DFT results

At the LDA level, Sc2AlN3 (P-3m1) ((10-10)-plane biaxial strain: +3%, cell clamped out of plane) shows a theoretical lowest direct bandgap of 1.677 eV.

At the GW (G₀W₀@PBEsol) level, zinc-blende ZnS (F-43m) (uniaxially strained by -0.8% along [111]) shows a theoretical lowest direct bandgap of 3.350 eV. In experiments on unstrained ZnS (β, F-43m), the band gap is 3.6 eV (0 K).

At the r2SCAN level, ScInN2 (R3m) (biaxial ε∥ = -1.6%, (0001) plane) shows a theoretical lowest direct bandgap of 1.767 eV.

At the r2SCAN+rVV10 level, zinc-blende GaAs (F-43m) (at 2 GPa) shows a theoretical lowest direct bandgap of 1.205 eV. Experimentally, GaAs (sphalerite, F-43m) at ambient pressure has a band gap of 1.42 eV (298 K).

According to HSE06, CaF2 (Fm-3m) has a theoretical lowest direct bandgap of 9.757 eV. In experiments on it, the smallest direct gap is 11.7 eV (fluorite, single crystal, Γ15-Γ1 interband transition, above exciton peak, reflection spectra).

At the revPBE level, NaYSe2 (R-3m) (biaxial ε∥ = -2.4%, (0001) plane) shows a theoretical lowest direct bandgap of 2.669 eV.

According to HSE03, SrSe (Fm-3m) (at the lattice parameters of SrS) has a theoretical lowest direct bandgap of 3.170 eV. Experimentally, unstrained SrSe (NaCl structure, Fm-3m) has a smallest direct gap of 4.47 eV (2 K, at X).

According to r2SCAN, InGaN2 (P3m1) has a theoretical lowest direct bandgap of 0.658 eV. In experiments on In0.5Ga0.5N (alloy, wurtzite, P63mc), the band gap is 1.75 eV (film, 295 K, optical absorption).

At the HSE06 level, calcite-type ScBO3 shows a theoretical lowest direct bandgap of 6.375 eV.

According to LDA, delafossite CuAlO2 (R-3m) (-1% biaxial strain in the (0001) plane) has a theoretical lowest direct bandgap of 2.518 eV.

At the PBE0 level, AlBNAs (R3m) ((10-10)-plane biaxial strain: +2.4%, cell clamped out of plane) shows a theoretical lowest direct bandgap of 1.783 eV.

At the revPBE level, NaInSe2 (R-3m) shows a theoretical lowest direct bandgap of 1.417 eV.

At the PBE level, hexagonal La2O2S (P-3m1) shows a theoretical lowest direct bandgap of 3.189 eV.

At the HSE06@PBE level, Ga2AlSb3 (I-4m2) shows a theoretical lowest direct bandgap of 1.022 eV.

According to HSE06, half-Heusler LiAlSi has a theoretical lowest direct bandgap of 2.304 eV.

According to HSE06@PBE, InGa3P4 (I-42m) (at the lattice parameters of InGa3As4) has a theoretical lowest direct bandgap of 1.250 eV.

According to HSE06, half-Heusler TiCoSb (biaxial ε∥ = +1.2%, (001) plane) has a theoretical lowest direct bandgap of 2.474 eV.

According to mBJ, LiN3 (R-3m) has a theoretical lowest direct bandgap of 5.106 eV.

At the PBEsol0 level, antifluorite Rb2Te (Fm-3m) shows a theoretical lowest direct bandgap of 3.425 eV.

At the PBE0@PBE level, rutile SnO2 (P42/mnm) (at 3 GPa) shows a theoretical lowest direct bandgap of 3.612 eV. In experiments on SnO2 (rutile, P42/mnm) at ambient pressure, the band gap is 3.6 eV (direct, low temperature).

According to LDA, B1 KF has a theoretical lowest direct bandgap of 6.027 eV. In the lab, it shows a band gap of 11.0 eV (rock-salt, approximate).

According to TPSS, BeF2 (P6222) has a theoretical lowest direct bandgap of 8.942 eV.

At the GW (G₀W₀@PBE) level, InGa2AlAs4 (P-4m2) shows a theoretical lowest direct bandgap of 1.111 eV.

According to PBE, α-AlF3 (R-3c) has a theoretical lowest direct bandgap of 7.442 eV. Experimentally, AlF3 (R-3c) has a band gap of 11.0 eV (approximate value).

At the PBEsol level, GaBAs2 (P-4m2) shows a theoretical lowest direct bandgap of 0.584 eV.

According to HSE06, BeTe (F-43m) (-2% uniaxial strain along [111]) has a theoretical lowest direct bandgap of 4.250 eV. In experiments on unstrained BeTe (F-43m), the smallest direct gap is 4.1 eV (298 K).

At the PBE+D3(BJ) level, 2H-SnS2 (P-3m1) shows a theoretical lowest direct bandgap of 1.681 eV. Experimentally, SnS2 (P-3m1) has a smallest direct gap of 2.88 eV (CdI2 type, single crystal, forbidden direct transitions, optical absorption).

According to PBE0@PBE, Zn2SSe (P-4m2) ((001)-plane biaxial strain: +4.5%, cell clamped out of plane) has a theoretical lowest direct bandgap of 3.055 eV.

At the SCAN level, InGaAl2P4 (I-42m) shows a theoretical lowest direct bandgap of 2.070 eV.

At the optB88-vdW level, InAl2N3 (I-4m2) ((001)-plane biaxial strain: -4.5%, cell clamped out of plane) shows a theoretical lowest direct bandgap of 2.088 eV.

At the HSE03 level, GaB2N2P (P3m1) shows a theoretical lowest direct bandgap of 2.015 eV.

According to MS2, cubic Na3Sb (Fm-3m) has a theoretical lowest direct bandgap of 1.009 eV. As measured, Na3Sb (hexagonal, P63/mmc) has a band gap of 1.1 eV (n-type photocathode).